Computed values

copper cobaltite spinel by GGA-PBE → volume 9.6 Å³ per atom
CSiTaTi (No. 160) by GGA-PBEsol → volume 13.3 Å³ per atom
Ni3Si2 (No. 187) by GGA-PBEsol → volume 11.7 Å³ per atom
MgAg5Cd4 (P4/mmm), -3% biaxial strain in the (110) plane by GGA-PBEsol → volume 17.3 Å³ per atom
BiCsMg (No. 129) by GGA-PBEsol → volume 37.4 Å³ per atom
InGaN2 (P3m1) by GGA-PBEsol → volume 13.4 Å³ per atom
bismuth antimonide (No. 160) by GGA-PBE → volume 34.3 Å³ per atom
Ga3In4P7 (No. 160) by GFN1-xTB (tight binding) → volume 24.4 Å³ per atom
AlInSe3 (No. 12), +4.5% uniaxial strain parallel to [100] by SevenNet-0 (machine-learned potential) → volume 25.2 Å³ per atom
O6Si2Sn (No. 5), pressurized to 6 GPa by GGA-PBE → volume 12.8 Å³ per atom
Ga2NbO8Sb (No. 8) by MACE-MPA-0 (machine-learned potential) → volume 12.9 Å³ per atom
Ga2In2AsSb3 (Pm), -2% biaxial strain in the (100) plane by LDA → volume 28.4 Å³ per atom
indium mononitride by CHGNet 0.3.0+D3(BJ) (machine-learned potential) → volume 15.7 Å³ per atom [experimental value: volume = 15.39 Å³/atom (diffraction)]
Ga3NPAs (Cm), +0.5% biaxial strain in the (001) plane by GGA-PBEsol → volume 17.6 Å³ per atom
BaCa3O4 (No. 12), ε_biax = -0.75% in the (010) plane by PBE+D3(BJ) → volume 15.8 Å³ per atom
AuCl (Fm-3m) by GGA-PBEsol → volume 20.1 Å³ per atom
Ruddlesden-Popper Mo2O7Sr3 by RPBE → volume 14.1 Å³ per atom
Ga2GeTe4 (No. 166) by LDA → volume 26.1 Å³ per atom
Co3IrSi4 (No. 146) by MACE-MPA-0 (machine-learned potential) → volume 11.5 Å³ per atom
w-boron monoarsenide by WC → volume 13.6 Å³ per atom [experimental value: BAs (F-43m): volume = 13.63 Å³/atom (diffraction)]
GaIn3SSe3 (No. 156), ε_biax = +2.25% in the (0001) plane by MACE-MPA-0+D3(BJ) (machine-learned potential) → volume 29.1 Å³ per atom
L10 FePt (No. 123) by EAM (force field) → volume 12.8 Å³ per atom [experimental value: volume = 13.70 Å³/atom (diffraction)]
C2ClSc3 (No. 164) by WC → volume 14.6 Å³ per atom
MnP-type PdSn, ε_biax = +0.5% in the (010) plane by RPBE → volume 20.7 Å³ per atom [experimental value: unstrained PdSn (Pnma): volume = 18.74 Å³/atom (diffraction)]
B2FeNi (No. 11) by MACE-MPA-0 (machine-learned potential) → volume 7.9 Å³ per atom
goethite (HFeO2) (Pnma) by MACE-MPA-0 (machine-learned potential) → volume 9.1 Å³ per atom [experimental value: volume = 8.55 Å³/atom (298 K, diffraction)]
SiSe2 (C2) by MACE-MPA-0 (machine-learned potential) → volume 32.1 Å³ per atom [experimental value: SiSe2 (Ibam): volume = 28.25 Å³/atom (diffraction)]
LiBiF4 (R-3m) by r²SCAN+D3(BJ) → volume 13.5 Å³ per atom [experimental value: LiBiF4 (I41/a): volume = 13.25 Å³/atom (diffraction)]
rock salt scandium(III) nitride (No. 225) by r²SCAN → volume 11.4 Å³ per atom [experimental value: volume = 11.39 Å³/atom (diffraction)]
NbMoS4 (P-6m2), +1% uniaxial strain along [1-100] by GFN1-xTB (tight binding) → volume 17.1 Å³ per atom
GeIn2Na2S6 (No. 9) by GGA-PBE → volume 26.7 Å³ per atom [experimental value: volume = 25.07 Å³/atom (293 K, diffraction)]
gold by EAM (force field) → volume 17.0 Å³ per atom [experimental value: volume = 16.96 Å³/atom (diffraction)]